Computed values

Crystal	Space group	System	Theory	Calculated lowest direct bandgap [eV]	observed
ditantalum pentoxide	Cmmm, orthorhombic	-	PBE	2.895	Ta2O5 (Amm2): band gap = 4.0 eV (powder, diffuse reflectance)
Al3PAs2	Imm2, orthorhombic	fixed Ga3PAs2 cell	LDA	1.559	-